| Compound | Symmetry | System | Theory | Remark | Result | measured |
|---|---|---|---|---|---|---|
| Na$_2$HgCl$_2$Br$_2$ | C2, #5 | - | MVS | doubtful | m$_h$* (harmonic average over directions) 1.196 m₀ | - |
| AcZn2VN4 | I-42m | +2% uniaxial strain along [001] | MN15 | - | computed VBM–CBM gap 4.03 eV | - |
| AlN | Fm$\bar{3}$m, #225 | (001) plane strained biaxially by -3.6% | PET-OMat-S (machine-learned potential) | - | V/N 8.1 Å³ per atom | unstrained AlN (P63mc): volume 10.43 Å³/atom (diffraction) |
| Na$_3$AgI$_3$Br | Pm$\bar{3}$m, #221 | - | vdW-DF-cx | - | electron effective mass 0.22 m₀ | - |
| Ba$_2$MgIn$_3$ | Cm, #8 | pressurized to 0.5 GPa | HSE | - | electronic DOS in a window of about ±0.2 eV centered on the Fermi energy 0.413 states/eV per atom | - |
| ordered CaS$_{0.5}$Te$_{0.5}$ | R$\bar{3}$m, #166 | - | GGA-PBEsol | - | G$_H$ 32.17 GPa; Hill-averaged Young's modulus 79.27 GPa; C11 88.87 GPa; C12 26.12 GPa; C13 32.76 GPa | - |
| SrSiAs$_2$ | I$\bar{4}$2d, #122 | - | DFT-LDA | - | computed VBM–CBM gap 0.74 eV | - |
| Pd4Si3Ge | Pm | - | DFT-LDA | - | electronic DOS in a window of about ±0.2 eV centered on the Fermi energy 0.248 states/eV per atom | - |
| Mg$_5$HgO$_6$ | P$\bar{6}$m2, #187 | - | GGA-PBEsol | without LO-TO splitting | top zone-centre optical mode 620 cm-1 | - |
| W2Si | I4/mcm | - | r²SCAN | - | ρ$_{calc}$ 15.20 g cm⁻³; average nearest-neighbour interatomic distance 2.514 Å; unit-cell parameter a 5.945 Å; cell length c 4.893 Å; average distance from the W site to its 15 nearest neighbors 2.911 Å | - |
| SrTiPt$_2$Ga | I$\bar{4}$m2, #119 | - | GGA-PBEsol | - | V/N 19.7 Å³ per atom | - |
| Ta$_2$S$_5$ | C2/c, #15 | - | GGA-PBEsol | without LO-TO splitting | top zone-centre optical mode 455 cm-1 | - |
| FrScTe$_2$ | P6$_3$/mmc, #194 | - | MS0 | - | V/N 37.4 Å³ per atom | - |
| ZrRuZnIn | F$\bar{4}$3m, #216 | - | r²SCAN | - | electronic DOS in a window of about ±0.2 eV centered on the Fermi energy 0.803 states/eV per atom; Fermi velocity averaged over the Fermi surface 3.290 10⁵ m/s; direction-averaged Drude plasma frequency 4.059 eV; product of resistivity and electron mean free path, averaged over directions 11.54 10⁻¹⁶ Ω m² | - |
| HfPdIn | Cmcm | - | HISS | - | electronic DOS in a window of about ±0.2 eV centered on the Fermi energy 0.431 states/eV per atom | - |
| ordered LaBr$_2$I$_{0.5}$Cl$_{0.5}$ | Amm2, #38 | - | rVV10 | - | computed lowest direct band-gap energy E$_{dir}$ 2.416 eV | - |
| VRuCu$_2$ | P4/mmm, #123 | - | HISS | - | computed VBM–CBM gap 0.00 eV | - |
| LiBeAs | P6$_3$mc, #186 | - | GGA-PBEsol | without LO-TO splitting | top zone-centre optical mode 509 cm-1 | - |
| ordered Mg$_{0.5}$Cd$_{1.5}$SnO$_4$ | R$\bar{3}$m, #166 | - | PET-OMat-S+D3(BJ) (machine-learned potential) | - | softest optical mode frequency at q = 0 (negative if unstable) 67.72 cm-1; average κ$_L$ at 300 K 7.880 W m⁻¹ K⁻¹; κ$_{ph}$(300 K) perpendicular to the c axis 7.162 W m⁻¹ K⁻¹; c-axis lattice thermal conductivity at 300 K 9.317 W m⁻¹ K⁻¹; average κ$_L$ at 300 K (isotopically pure) 8.078 W m⁻¹ K⁻¹ | - |
| ordered SiMo$_{0.5}$W$_{0.5}$O$_5$ | P$\bar{1}$, #2 | - | r2SCAN+D3(BJ) | doubtful | m$_h$* (harmonic average over directions) 4.090 m₀ | - |
| Pd$_5$SiAs | P4/mmm, #123 | - | r²SCAN | - | softest optical mode frequency at q = 0 (negative if unstable) 80.25 cm-1 | - |
| Pt$_4$Cd | R$\bar{3}$m, #166 | - | GGA-PBEsol | without LO-TO splitting | top zone-centre optical mode 187 cm-1 | - |
| P$_2$Se | P2$_1$/m, #11 | (001) plane strained biaxially by +1.5% | DFT-LDA | - | strain energy E$_s$ 3.505 meV/atom; average in-plane stress (σ$_{xx}$ + σ$_{yy}$)/2 (tensile > 0) 1.998 GPa | - |
| BaSrHfPtO6 | Cm | - | RS-DDH | - | computed VBM–CBM gap 3.73 eV | - |